1. TiNbVW in F-43m, at 3 GPa: hybrid DFT (HSE06) volume 15.5 Å³/atom
2. Sr2LaTaO6 in C2/m, no. 12: DFT (PBEsol) volume 14.9 Å³/atom
3. AlB2-type hafnium diboride: PBEsol+SOC volume 9.7 Å³/atom; vs observed: volume = 9.90 Å³/atom (diffraction)
4. BaSr2La in P4/mmm, no. 123: BLYP (remark: doubtful: it relaxed to a cell whose proportions differ from the given one's by over 8%) volume 50.1 Å³/atom
5. Rh3PtGa2 in P2/m, no. 10, (001) in-plane biaxial strain of +2%: MACE-MPA-0 (machine-learned potential) volume 14.7 Å³/atom
6. molybdenum dinitride in P63/mmc, no. 194, under 10 GPa: DFT (r2SCAN) volume 9.2 Å³/atom
7. Co2AlGe2 in P-3m1, no. 164: PET-OMat-S (machine-learned potential) volume 13.7 Å³/atom
8. FeAl2 in Fmmm, no. 69: PET-OMat-S (machine-learned potential) volume 15.1 Å³/atom